Simulation summary

Formula; Symmetry; System; Theory; Result; observed
hexagonal vanadium diboride; -; under uniaxial strain of +0.75% in the [112̄0] direction; r²SCAN; "min. optical phonon freq. at Γ (imag. as negative) 470.1 cm⁻¹; electron-phonon coupling strength λ 0.322; electron MFP at 300 K 9.321 nm"; -
NiCu₃; Pm3̄m, no. 221; -; PBEsol; "Poisson's ratio νH in the Hill approximation 0.352; polycrystalline P-wave velocity 5.358 km/s; polycrystalline transverse sound velocity 2.560 km/s; Debye temperature derived from elastic moduli 385.4 K"; -
chalcopyrite cadmium germanium diphosphide; I4̄2d, no. 122; -; PBEsol; me* 0.07 m0; -
Al₃PSb₂; P3m1, no. 156; -; PET-OMAD-S (machine-learned potential); ΔHf -0.20 eV per atom; -
tetragonal lanthanum carbide; I4/mmm, no. 139; -; PET-OMat-S (machine-learned potential); volume 17.1 Å³/atom; volume 16.95 Å³/atom (diffraction)
InBPSb; R3m, no. 160; (0001) in-plane biaxial strain of +3%; PBEsol; volume 22.5 Å³/atom; -
InPd; P6̄m2, no. 187; using the LiPd cell parameters; r²SCAN; "N(E) within ~0.2 eV of EF 0.229 states/eV per atom; ⟨vF⟩ 10.78 10⁵ m/s; direction-averaged Drude plasma frequency 7.644 eV; intraband plasma energy for polarisation parallel to the basal plane 6.537 eV; free-carrier plasma energy in the c direction 9.477 eV; (ρλ)_avg over directions 10.37 10⁻¹⁶ Ω m²"; -
TaNbN; P3m1, no. 156; -; PBEsol; "min. optical phonon freq. at Γ (imag. as negative) 137.1 cm⁻¹; phonon-limited basal-plane resistivity at 300 K 15.36 micro-ohm cm; phonon contribution to the c-axis resistivity at 300 K 11.89 micro-ohm cm; electron-phonon coupling strength λ 0.457; electron MFP at 300 K 7.566 nm"; -